RuWO₄ [P4̄2₁m], +2% equibiaxial strain in (001) | PBEsol | mean atomic volume 10.9 Å³/atom
SnSi₄C₅ [I4̄m2], -1.5% equibiaxial strain in (100) | GFN1-xTB (tight binding) | mean atomic volume 11.4 Å³/atom
SrCaNF [R3m], +0.5% equibiaxial strain in (0001) | PBEsol | (0001) out-of-plane strain -0.345 %
GaInP₂ [R3m], same cell size and shape as InGaAs₂ | PBEsol | lowest ω_opt(Γ) (< 0 if imaginary) 68.60 cm^-1
CdZnSSe [R3m], +1% biaxial strain in the (0001) plane | r²SCAN | mean atomic volume 24.3 Å³/atom
TiWO5 [Pmc21] | r²SCAN (remark: doubtful) | average electron effective mass 1.51 m_e
CuRuTi₂ [P4mm] | PBEsol | formation energy per atom -0.20 eV per atom
Mo₃Zr₃C₄Si₂ [P3̄m1] | r2SCAN+rVV10 | calculated E_gap 0.00 eV
ZnSiN₂ (zinc silicon nitride) [P6̄m2], pressurized to 12 GPa | r2SCAN+D3(BJ) | mean atomic volume 10.5 Å³/atom
Sn₂CuLi [P3̄m1] | PBEsol | calculated E_gap 0.00 eV
Pb₂ZrTiO₆ (lead zirconate titanate 50/50) [P4mm] | PET-MAD-S 1.6 (machine-learned potential) | mean atomic volume 13.6 Å³/atom
Hf₄Ti₄CN₇ [Amm2] | MACE-MPA-0 (machine-learned potential) | formation energy per atom -1.70 eV per atom
Co3PtGeSi3 [R3], +0.75% biaxial strain in the (11-20) plane | PET-OMat-S (machine-learned potential) | energy difference ΔE with respect to the unstrained lattice 1.163 meV/atom | ⟨σ∥⟩ (tension positive) 2.087 GPa
SnGe₃Se₃Te [Pm], +1.5% [010] uniaxial strain, lateral dimensions fixed | LDA (remark: doubtful) | average electron effective mass 0.23 m_e
NbTaN [P4/nmm], +2% equibiaxial strain in (110) | LAK | density of states N(E) averaged over approximately EF ± 0.2 eV 0.561 states/eV per atom
rock-salt GeSe [Fm-3m] | PBEsol | Hill-averaged shear modulus GH 50.16 GPa | isotropic Young's modulus in the Voigt–Reuss–Hill (VRH) scheme 120.7 GPa | C11 190.2 GPa | C12 6.46 GPa | C44 32.63 GPa | Poisson's ratio νH in the Hill approximation 0.203
GeSb₂Se₄, 2D slab, uniaxial strain εyy = -2%, y in-plane and ⊥ shortest lattice vector | HSEsol (remark: doubtful) | EA 4.71 eV
rock-salt LiCl [Fm-3m] | LDA | average electron effective mass 0.45 m_e
CoPtGeSi [Pm] | PBEsol | mean atomic volume 13.7 Å³/atom
SnGeO₄ [Pmn2₁], +4.5% [100] uniaxial strain, lateral dimensions fixed | MACE-MPA-0+D3(BJ) (machine-learned potential) | energy difference ΔE with respect to the unstrained lattice 24.24 meV/atom | applied uniaxial stress (σ > 0 for tension) 15.05 GPa
WZrN₂ [P4/mmm] | PBE | a-axis length 3.158 Å | c-axis lattice parameter 4.466 Å | theoretical density 11.30 g cm⁻³ | ⟨dNN⟩ 2.233 Å
InLi₃ [Fm3̄m] | PBE | density of states N(E) averaged over approximately EF ± 0.2 eV 0.395 states/eV per atom | Fermi-surface average of vF 8.514 10⁵ m/s
Al₃PAs₂ [Imm2] | r²SCAN | mean atomic volume 22.0 Å³/atom
FeSr₂O₃Cl [P4/nmm], +3% [110] uniaxial strain, lateral dimensions fixed | PBEsol | calculated E_gap 0.00 eV
cinnabar mercury(II) telluride [P3₁21], same cell size and shape as CdTe | HSE06@PBE | calculated E_gap 0.68 eV; vs experimental value: unstrained HgTe (F-43m): band gap = 0.0 eV (300 K)
WSeTe, sheet | r²SCAN (remark: doubtful) | ionisation energy 5.50 eV
GaAl2As3 [I-4m2], -2% biaxial strain in the (001) plane | PBE (remark: doubtful) | mean clamped-ion dielectric constant 10.87
rock-salt BaSe [Fm-3m] | PBEsol | mean atomic volume 35.1 Å³/atom; vs experimental value: volume = 35.94 Å³/atom (diffraction)
spinel manganous ferrite [Fd3̄m] | LDA | net magnetic moment μ 0.68 μB per atom; vs experimental value: saturation moment per atom = 0.714 μB (spinel, 0 K)
Al₂InP₃ [Pmm2], under uniaxial strain of +3% in the [010] direction | HSE06@PBE | calculated E_gap 2.05 eV
Pb₃Ge₅ [Cm] | PBE | lowest ω_opt(Γ) (< 0 if imaginary) 20.87 cm^-1
Zn₂GeSiN₄ [Pc] | PBEsol | mean atomic volume 10.8 Å³/atom